Compound; Space group; System; Method; Remark; Result; expt.
ordered Zr0.5Ti0.5Si; Pmc2_1; -; LAK; doubtful: it includes the strain energy of another functional's geometry; formation energy from the elements -0.8 eV atom⁻¹; -
LaSn2; Cmmm; -; MS2; doubtful: it includes the strain energy of another functional's geometry; formation energy from the elements -0.8 eV atom⁻¹; -
Sn2Ge3Si3; Cm; -1% uniaxial strain along [100]; GFN1-xTB (tight binding); -; "strain-induced change in total energy 0.794 meV atom⁻¹; uniaxial stress (tension positive) -1.030 GPa"; -
Ge2SiN4; I-42d; uniaxial strain ε = +1.5% along [100]; DFT-PBE; -; calculated Eg 2.3 eV; -
CoVCrC2; Pnnm; -; DFT-PBE; -; largest on-site spin moment 0.000 Bohr magnetons; -
In7NP3As3; Imm2; -; SevenNet-l3i5+D3(BJ) (machine-learned potential); -; wavenumber of the lowest-lying optical phonon at the Brillouin zone centre (negative if imaginary) 36.33 cm^-1; -
MnSe; P6_3/mmc; uniaxial strain ε = -0.5% along [0001]; DFT-PBEsol; -; calculated Eg 0.0 eV; unstrained MnSe (NaCl type, Fm-3m): band gap 2.5 eV
cuprite (Cu2O); -; under biaxial strain of +2.4% in the (110) plane, other dimensions fixed; DFT-PBE; without LO-TO splitting; ω_max(Γ) 563 cm^-1; unstrained Cu2O (cuprite, Pn-3m): highest zone-centre phonon 605 cm⁻¹ (single crystal, infrared reflectance with Kramers-Kronig transformation)
PtAsF; -; ultrathin sheet, uniaxial strain of +3% in the sheet plane, transverse to the shortest primitive vector, no Poisson relaxation; PET-OMat-S (machine-learned potential); without LO-TO splitting; ω_max(Γ) 310 cm^-1; -
SnSiO4; C2; at 4 GPa; DFT-r2SCAN; -; V/N 15 Å3/atom; -
YbZrS2F2; P4mm; in the EuZrS2F2 lattice; DFT-PBEsol; doubtful; average DOS within approximately ±0.2 eV of the Fermi level 0.082 states/eV per atom; -
WC-type CrC; -; -; rSCAN; -; "average DOS within approximately ±0.2 eV of the Fermi level 0.300 states/eV per atom; average Fermi velocity 3.758 10⁵ m/s"; -